Simulation summary

CaZn2Sb2 in P-3m1
functional: PBE
volume: 26.4 Å3/atom
lab value: volume = 25.50 Å³/atom (diffraction)

Sn2CO2, free-standing 2D crystal
functional: r²SCAN
frequency of the lowest Γ-point optical mode (negative values denote imaginary frequencies): 112.5 1/cm

KBiF4 in R-3m
functional: SevenNet-l3i5 (machine-learned potential)
volume: 17.7 Å3/atom

Ge4S5Se2Te in Cm, on the lattice of Sn4S5Se2Te
functional: rSCAN
density of states within about 0.4 eV of the Fermi energy: 0.267 states/eV per atom

willemite-II silicon nitride
functional: LDA
volume: 9.5 Å3/atom
lab value: Si3N4 (P63/m): volume = 10.40 Å³/atom (295 K, diffraction)

VW2TaO8 in Cmm2
functional: PBEsol
density of states within about 0.4 eV of the Fermi energy: 0.409 states/eV per atom

ordered W0.5Mo0.5O3, free-standing 2D crystal, in-plane ε_xx = ε_yy = -0.8%
functional: PBE
computed direct gap E_g,dir: 2.131 eV

ScGe2SbTe5 in P3m1, -2.4% (0001) biaxial strain
functional: rVV10
volume: 29.6 Å3/atom

NaFe4Sb12 in Im-3
functional: PET-OMat-S (machine-learned potential)
E_f: -0.08 eV atom⁻¹

Ba2RuTaO6 in P4/mmm
functional: LAK
remark: doubtful: it includes the strain energy of another functional's geometry
E_f: -2.76 eV atom⁻¹

ordered VGe0.5Sn0.5 in P3m1
functional: PBEsol
avg. Fermi velocity v_F: 2.863 10⁵ m/s

NbP (niobium phosphide) in I41md, +2% (001) biaxial strain, out-of-plane dimension fixed
functional: PBE
E_strain: 17.50 meV atom⁻¹
average in-plane stress (tensile positive): 8.707 GPa